First-principles data

[HSE06+D3(BJ)] Se6Sn2Zr (space group No. 148) (remark: without LO-TO splitting): highest zone-center phonon frequency = 263 cm-1
[DFT-PBEsol] AlGaPSb (space group No. 25): formation energy = -0.23 eV/atom
[DFT-HSE06] F3KLi2 (space group No. 139): calculated smallest direct gap = 9.401 eV
[DFT-r2SCAN] MgO2Zn (space group No. 115), ε_[001] = +2%, uniaxial: volume = 11.8 Å³/atom
[DFT-PBEsol] CsNbS3 (space group No. 38): density = 3.870 g/cm³, mean distance to the nearest neighbour = 2.509 Å, lattice constant a = 4.262 Å, lattice constant b = 7.712 Å, lattice constant c = 8.405 Å, mean distance from the Cs site to its 11 nearest neighbours = 3.638 Å
[HSE06+D3(BJ)] AtBrHf2N2 (space group No. 15): bulk modulus = 47 GPa
[DFT-r2SCAN] HfO4Zn2 (space group No. 74): formation energy = -2.47 eV/atom
[HISS] BaPt2Zn2 (space group No. 139), under 3 GPa pressure: lowest optical phonon at the zone centre (negative if imaginary) = 63.21 cm⁻¹
[DFT-PBEsol] Al2RhZr (space group No. 63): phonon-limited resistivity at 300 K = 42.3 μΩ cm
[DFT-PBEsol] CuHfRuSc (space group No. 216): density of states within about 0.2 eV of the Fermi level = 0.609 states/eV per atom, mean Fermi velocity = 4.421 10⁵ m/s, shear modulus (Hill average) = 51.03 GPa, Young's modulus (Hill average) = 137.7 GPa, elastic constant C11 = 197.8 GPa, elastic constant C12 = 129.0 GPa
[DFT-HSE06] Ti2TaLi (space group P4/mmm): density of states within about 0.2 eV of the Fermi level = 0.964 states/eV per atom, mean Fermi velocity = 2.762 10⁵ m/s
[DFT-PBEsol] AlN4Sc2Y (space group No. 47): calculated smallest direct gap = 0.248 eV
[DFT-PBEsol] AsBr3Ca3 (space group No. 221): volume = 28.8 Å³/atom
[optPBE-vdW] YInSTe (space group R3m): hole mass (harmonic mean over directions) = 0.313 m_e
[DFT-PBEsol] CoGa2Nb (space group No. 123), ε_[100] = -3%, uniaxial: net magnetic moment = 0.06 μB/atom
[DFT-HSE06] LiNaS2Zn (space group No. 156): calculated band gap = 3.04 eV; vs experiment: LiNaS2Zn (alloy, P-3m1): band gap = 3.41 eV (UV-Vis transmission)
[DFT-PBEsol] Be2Se3TeZn2 (space group No. 5): formation energy = -0.62 eV/atom
[SevenNet-l3i5 (machine-learned potential)] AsAuSn (space group No. 156): lowest optical phonon at the zone centre (negative if imaginary) = 58.74 cm⁻¹
[DFT-PBEsol] HfNiS4Zr (space group No. 8), +1% biaxial strain parallel to (001) (remark: without LO-TO splitting): highest zone-center phonon frequency = 384 cm-1
[DFT (LDA)] Al2IrRh (space group No. 225): density of states within about 0.2 eV of the Fermi level = 0.324 states/eV per atom, mean Fermi velocity = 4.517 10⁵ m/s
[DFT-HSE06] GeRu2SiY (space group No. 107), +1% biaxial strain parallel to (001) (remark: doubtful: the average over energy may be far from the value at the Fermi level itself, and can even change the other way): density of states within about 0.2 eV of the Fermi level = 0.353 states/eV per atom
[DFT-HSE06] ZrRh3B (space group Pm-3m): calculated band gap = 0.00 eV
[PET-OMAD-S+D3(BJ) (machine-learned potential)] Cd6SeS3Te2 (space group C2), +3.6% shear strain between [100] and [010] (remark: without LO-TO splitting): highest zone-center phonon frequency = 284 cm-1
[DFT-PBEsol] CNTi2V2 (space group No. 44): calculated band gap = 0.00 eV
[DFT-PBEsol] Ta3W (space group No. 123): density of states within about 0.2 eV of the Fermi level = 1.045 states/eV per atom, mean Fermi velocity = 5.879 10⁵ m/s, shear modulus (Hill average) = 74.00 GPa, Young's modulus (Hill average) = 200.9 GPa, elastic constant C11 = 333.1 GPa, elastic constant C12 = 188.6 GPa
[DFT-PBEsol] LaO6SbSn (space group No. 149): formation energy = -2.19 eV/atom
[DFT-PBEsol] Y4AgCd (space group P4/mmm): formation energy = -0.20 eV/atom
[optB88-vdW] AlInO6SnSr (space group No. 146), +2% biaxial strain parallel to (11-20), zero out-of-plane strain: calculated band gap = 2.73 eV
[HISS+SOC] Hg2SnTe4Tl2 (space group No. 12): calculated smallest direct gap = 1.095 eV, hole mass (harmonic mean over directions) = 0.331 m_e
[r²SCAN+D3(BJ)] S4Se6SiSn4 (space group No. 156) (remark: without LO-TO splitting): highest zone-center phonon frequency = 445 cm-1
[DFT-HSE06] Al2GaInN4 (space group No. 82), +3% biaxial strain parallel to (001), zero out-of-plane strain: calculated band gap = 2.88 eV
[r²SCAN+D3(BJ)] trigonal Se (space group P3121), at 2 GPa: lattice constant a = 4.085 Å, lattice constant c = 5.069 Å, density = 5.370 g/cm³; vs experiment: Se (gray, P3121) at ambient pressure: a = 4.36, c = 4.95 Å (298 K); Se (trigonal, P3121) at ambient pressure: density = 4.819 g/cm³ (298 K)